Computed values

sodium beryllium arsenide NaBe4As3 (space group #123)
functional: DFT (PBEsol)
volume: 16.2 Å³/atom

Xe (space group #229), at 1.5 GPa
functional: r²SCAN+D3(BJ)
volume: 49.5 Å³/atom

IrIn6TeSe (space group #190)
functional: r2SCAN meta-GGA
volume: 25.2 Å³/atom

lanthanum copper silicide La3Cu4Si4 (space group #217)
functional: SevenNet-l3i5 (machine-learned potential)
volume: 19.2 Å³/atom

In3ZnAsSe4 (space group #1)
functional: PET-MAD-S 1.6+D3(BJ) (machine-learned potential)
volume: 27.1 Å³/atom

GeBi2Se2Te2 (space group R-3m)
functional: DFT (PBEsol)
volume: 27.5 Å³/atom

Sr4Te3S (space group #221), +1% strain applied along the [001] axis
functional: PET-OMat-S (machine-learned potential)
volume: 36.0 Å³/atom

barium copper oxide Ba2CuO3 (space group #71), (001) plane strained biaxially by -0.8%
functional: DFT (PBEsol)
volume: 16.4 Å³/atom

titanium tantalum carbide Ti3TaC3 (space group #63), (010) plane strained biaxially by +1.6%
functional: PET-MAD-S 1.6 (machine-learned potential)
volume: 11.9 Å³/atom

Ta4VWMn2 intermetallic (space group #123)
functional: r2SCAN meta-GGA
volume: 15.3 Å³/atom

SnSc4PTe2 (space group #10)
functional: MACE-MPA-0 (machine-learned potential)
volume: 24.0 Å³/atom

SO3 (space group #167)
functional: PET-MAD-S 1.6 (machine-learned potential)
volume: 7.6 Å³/atom
expt.: SO3 (Pna21): volume = 14.34 Å³/atom (diffraction)

barium strontium silver antimonide BaSrAgSb (space group #216)
functional: DFT-LDA
volume: 30.8 Å³/atom

Bi3SbS3 (space group #11), (100) plane strained biaxially by -1%
functional: r2SCAN meta-GGA
volume: 31.2 Å³/atom

C11H7N (space group #4)
functional: HSE06+D3
volume: 10.3 Å³/atom
expt.: volume = 10.20 Å³/atom (100 K, diffraction)

In3CdBi (space group P21/m)
functional: BEEF-vdW
volume: 29.4 Å³/atom

SnRaLiNaSe4 (space group #82), (001) plane strained biaxially by -1.6%
functional: HSE06 hybrid DFT
volume: 29.0 Å³/atom

Zr4N3 (space group R3m), +1.6% biaxial strain in the (0001) plane
functional: r2SCAN meta-GGA
volume: 14.2 Å³/atom

BaCoBi2 (space group Cmcm), spins ferromagnetic
functional: r2SCAN meta-GGA
volume: 29.4 Å³/atom

calcium indium antimonide CaIn2Sb (space group #123), at 1.5 GPa
functional: r2SCAN meta-GGA
volume: 26.1 Å³/atom

C14H10N4O4 (space group #2)
functional: rVV10
volume: 10.2 Å³/atom
expt.: volume = 10.53 Å³/atom (298 K, diffraction)

CO2-III (space group Cmce), at 8 GPa
functional: r²SCAN+D3(BJ)
volume: 10.3 Å³/atom
expt.: CO2 (Pa-3) at ambient pressure: volume = 14.82 Å³/atom (150 K, diffraction)

barium platinum copper antimonide Ba2PtCuSb2 (space group #187), (0001) plane strained biaxially by +1.5%
functional: DFT (PBEsol)
volume: 29.2 Å³/atom

calcium indium sulfide CaIn2S4 (space group #97)
functional: MS2
volume: 24.4 Å³/atom
expt.: CaIn2S4 (Fd-3m): volume = 22.33 Å³/atom (diffraction)

manganese silicide Mn12Si5 (space group #155)
functional: r2SCAN meta-GGA
volume: 13.2 Å³/atom

mercury molybdenum oxide HgMoO4 (space group #13)
functional: r2SCAN meta-GGA
volume: 13.1 Å³/atom
expt.: HgMoO4 (C2/c): volume = 13.58 Å³/atom (diffraction)

Ca2PdIrIn intermetallic (space group #59), 0% unlike-species pairs, Pmmn ordering
functional: PET-OMat-S (machine-learned potential)
volume: 23.0 Å³/atom

Cu2ZnGeS4 (space group Ama2)
functional: PET-MAD-S 1.6 (machine-learned potential)
volume: 18.9 Å³/atom

potassium manganese vanadium fluoride KMnVF6 (space group #149)
functional: HSE06 hybrid DFT
volume: 16.4 Å³/atom

Sc2RhCu intermetallic (space group #225)
functional: PET-OMAD-S (machine-learned potential)
volume: 16.3 Å³/atom

CrMoCN (space group P3m1), -2% biaxial strain in the (0001) plane
functional: r²SCAN+rVV10
volume: 8.9 Å³/atom

Pt7Ni5 intermetallic (space group #25), (010) plane strained biaxially by +2%
functional: r2SCAN meta-GGA
volume: 14.0 Å³/atom